Computed values

We ran GGA-PBEsol on Zn4Se2STe (Pm) and found that its energy of formation is -0.6 eV per atom.
We ran r²SCAN on Nb₂VSn (Ama2) and found that its energy of formation is -0.2 eV per atom.
When Hf₃C₂N (I4/mmm) is calculated with AM05, the energy of formation is -1.4 eV per atom.
We ran SevenNet-l3i5 (machine-learned potential) on 1T-PtSe2 (P-3m1) (remark: doubtful: it includes the strain energy of another functional's geometry) and found that its energy of formation is -0.4 eV per atom.
When Mo₂Si₃C₅ (Imm2) is calculated with r²SCAN, the energy of formation is 0.3 eV per atom.
When ordered Zr₀.₇₅Ti₀.₂₅O₂ (I-42m) is calculated with GGA-PBE, the energy of formation is -3.3 eV per atom.
We ran vdW-DF-cx on tetragonal SrTiO₃ (remark: doubtful: it includes the strain energy of another functional's geometry) and found that its energy of formation is -3.4 eV per atom. Experimentally, SrTiO3 (Pm-3m) has a formation enthalpy of -1680.7 kJ/mol (298 K).
We ran SevenNet-0 (machine-learned potential) on Li4Na3AgS4 (P-43m) and found that its energy of formation is -1.0 eV per atom.
We ran PBE+D3(BJ) on InGaSSe (R3m) and found that its energy of formation is -0.6 eV per atom.
We ran r²SCAN on SnGeSi6O16 (C2) (remark: doubtful: it includes the strain energy of another functional's geometry) and found that its energy of formation is -2.7 eV per atom.
When InSn₃ (Fm-3m) is calculated with GGA-PBE (remark: doubtful: the k-mesh, or the interpolation on it, may be too coarse), the energy of formation is 0.1 eV per atom.
We ran GGA-PBEsol on ScGa₂N₃ (Cmc2₁) and found that its energy of formation is -0.9 eV per atom.
We ran BLYP on m-Li₂ZrO₃ (remark: doubtful: it includes the strain energy of another functional's geometry) and found that its energy of formation is -3.0 eV per atom. When it is measured, the formation enthalpy is -1760.2 kJ/mol (298.15 K).
We ran PBE+D3(BJ) on a nanosheet of Ta₂PdS₆ (C2/m) (1L) and found that its energy of formation is -0.8 eV per atom.
When a nanosheet of NbWSe₄ (Pmmn) (1L) is calculated with LDA (remark: doubtful: it includes the strain energy of another functional's geometry), the energy of formation is -0.7 eV per atom.
We ran GGA-PBEsol on In2Ga4AsP5 (Cm) and found that its energy of formation is -0.3 eV per atom.
We ran PET-MAD-S 1.6+D3(BJ) (machine-learned potential) on Sr₂CaF₆ (P-3m1) and found that its energy of formation is -4.3 eV per atom.
We ran PET-OMAD-S (machine-learned potential) on InGaAl2AsSb3 (Pm) and found that its energy of formation is -0.1 eV per atom.
We ran GGA-PBE on Li2CuO2 (Immm) (remark: doubtful: it includes the strain energy of another functional's geometry) and found that its energy of formation is -1.4 eV per atom. Experimentally, it has a formation enthalpy of -778.2 kJ/mol (powder, 298 K, oxide melt drop solution calorimetry).
We ran PBE+D3(BJ) on SiO2 (I-4) (remark: doubtful: it includes the strain energy of another functional's geometry) and found that its energy of formation is -2.7 eV per atom. When SiO2 (phase not stated) is measured, the formation enthalpy is -910.9 kJ/mol (298.15 K, solid).
When ordered Mg₀.₇₅Zn₀.₂₅O (R-3m) is calculated with MACE-MPA-0 (machine-learned potential), the energy of formation is -2.5 eV per atom.
We ran GGA-PBE on Cd₃ZnS₂Te₂ (Cmm2) and found that its energy of formation is -0.5 eV per atom.
When ordered Hf₀.₆Zr₀.₄C (R-3m) is calculated with PET-MAD-S 1.6 (machine-learned potential), the energy of formation is -1.1 eV per atom.
When Ti₂Pd₃ (Cmcm) is calculated with GGA-PBE, the energy of formation is -0.6 eV per atom.
When Ga₂LuScO₆ (Cm) is calculated with MACE-MPA-0 (machine-learned potential), the energy of formation is -2.8 eV per atom.
We ran GGA-PBE on Ba₂TiSnO₆ (Fm-3m) (remark: doubtful: it includes the strain energy of another functional's geometry) and found that its energy of formation is -2.6 eV per atom.
We ran SevenNet-0 (machine-learned potential) on a nanosheet of MnSnCl₆ (R3) (1L) (remark: doubtful: it includes the strain energy of another functional's geometry) and found that its energy of formation is -1.1 eV per atom.
When BiSbSe₂Te (R3m) is calculated with PET-OMat-S+D3(BJ) (machine-learned potential), the energy of formation is -0.3 eV per atom.
We ran MACE-MPA-0 (machine-learned potential) on Y₂In₂Sc₄Al₃GaN₁₂ (C2) and found that its energy of formation is -1.1 eV per atom.
When a sheet of TiSnSe4 (P2/m) (1 layer) is calculated with GGA-PBE (remark: doubtful: it includes the strain energy of another functional's geometry), the energy of formation is -0.7 eV per atom.
We ran GGA-PBE on MgZn₂O₃ (Cm) and found that its energy of formation is -1.8 eV per atom.
When In₄AsPSb₂ (Pm) is calculated with GGA-PBEsol, the energy of formation is -0.1 eV per atom.